With PET-OMat-S (machine-learned potential), we obtain for chalcopyrite AgInTe₂ a ΔEf of -0.3 eV per atom. Experiment gives it a formation enthalpy of -115.1 kJ/mol (powder, 298 K, solid-state EMF at 420-489 K). With LAK, we obtain for RbLiMgS₂ in I4̄m2, #119 a ΔEf of -1.6 eV per atom. Calculations on Rb3YCl6 in R-3 with r2SCAN+D3(BJ)-ATM yield a ΔEf of -2.5 eV per atom. With AM05+SOC, we obtain for SrMgSi₃ in I4̄m2, #119 a N(E) within ~0.2 eV of EF of 0.319 states/eV per atom. Calculations on KAu₂SbSe₄ in I4̄2m, #121 (using the KAg₂SbSe₄ cell parameters) with HSE06 yield a min. optical phonon freq. at Γ (imag. as negative) of -54.88 1/cm. With HSE06, we obtain for LaCu₂Sn₃ in P6/mmm, #191 (using the LaCu₂Ga₃ cell parameters) a computed band gap of 0.0 eV. Calculations on Na₂Li₂CaP₂ in R3̄m, #166 (uniaxial strain ∥ [11̄00]: -2.4%) with PBEsol yield a min. optical phonon freq. at Γ (imag. as negative) of 132.4 1/cm. With r2SCAN, we obtain for CaHfN₂ in I4̄2d, #122 a mass density of 6.238 g cm⁻³, an average nearest-neighbor distance ⟨dNN⟩ of 2.143 Å and an average nearest-neighbor distance at the 4-coordinate Hf site of 2.055 Å. Calculations on Mg₂CdSc₆In₃ in C2/m, #12 (+2.4% (100) biaxial strain) with PET-MAD-S 1.6 (machine-learned potential) yield a mean atomic volume of 23 Å3/atom. With PBEsol, we obtain for CuHfSn in P6₃mc, #186 a mean atomic volume of 18 Å3/atom. Calculations on LiBiOSe in P4/nmm (-1.5% biaxial strain in the (001) plane) with r2SCAN+D3(BJ) yield a total energy per atom referenced to zero strain of 4.181 meV per atom and a direction-averaged in-plane stress σip (positive for tension) of -2.586 GPa. With HSE06, we obtain for Mg₃RuGa₃Ge₂ in P6̄2m, #189 a mean atomic volume of 17 Å3/atom.